RuMoW2 [Fm-3m, cubic] by r²SCAN+rVV10+SOC -> calculated Eg 0.0 eV
rock-salt indium monotelluride, +2.4% biaxial strain in the (111) plane by HSE -> calculated Eg 0.0 eV; vs lab value: unstrained InTe (I4/mcm): band gap 0.22 eV (polycrystal, optical absorption)